First-principles data

Compound, Symmetry, Case, Method, Theoretical band-gap energy [eV], measured
NbW2, Cmmm, "(010) surface, 9.1 Å film", DFT (PBE), 0.00, -
Li2GeTeO6, R3, -, B3LYP, 5.18, "band gap = 4.65 eV (powder, diffuse reflectance)"